{"compound": "orthorhombic Sc₂Ag₃Ge₃", "space_group": "Amm2", "method": "r2SCAN", "cell volume per atom [Å³ per atom]": 18.2}
{"compound": "orthorhombic Mg₂Zn₂SiN₄", "space_group": "Pbca", "system": "spin-restricted", "method": "r2SCAN", "cell volume per atom [Å³ per atom]": 11.8}
{"compound": "Cu2PtSi", "space_group": "Pnma", "method": "r2SCAN", "cell volume per atom [Å³ per atom]": 13.1}
{"compound": "ZrCu3", "space_group": "Cmcm", "system": "no spin", "method": "r2SCAN", "cell volume per atom [Å³ per atom]": 14.5}
{"compound": "Hf2WO7", "space_group": "P21/c", "system": "no spin", "method": "r2SCAN+rVV10", "cell volume per atom [Å³ per atom]": 12.2}
{"compound": "NiFe2SiO6", "space_group": "P-1", "method": "HSE06", "cell volume per atom [Å³ per atom]": 10.5}
{"compound": "orthorhombic Y₂HfSi", "space_group": "Pbcm", "method": "r2SCAN", "cell volume per atom [Å³ per atom]": 25.2}
{"compound": "FeO2", "space_group": "I-42d", "measured": "FeO2 (P1): volume = 14.21 Å³/atom (diffraction)", "method": "r2SCAN", "cell volume per atom [Å³ per atom]": 14.8}
{"compound": "monoclinic CoInTeO₅", "space_group": "Pc", "method": "r2SCAN+U+rVV10", "cell volume per atom [Å³ per atom]": 11.9}
{"compound": "ordered spinel LiFe₅O₈", "measured": "volume = 10.28 Å³/atom (diffraction)", "method": "r2SCAN+U", "cell volume per atom [Å³ per atom]": 10.4}
{"compound": "monoclinic Ti₄C", "space_group": "C2/m", "method": "r2SCAN", "cell volume per atom [Å³ per atom]": 14.8}
{"compound": "BiCu3SnS4", "space_group": "P1", "method": "r2SCAN+rVV10", "cell volume per atom [Å³ per atom]": 20.8}